Simulation summary

[PET-MAD-S 1.6 (machine-learned potential)] TiAl2 (space group Cmmm): average volume per atom = 15.7 A^3/atom [experiment: volume 16.09 Å³/atom (diffraction)]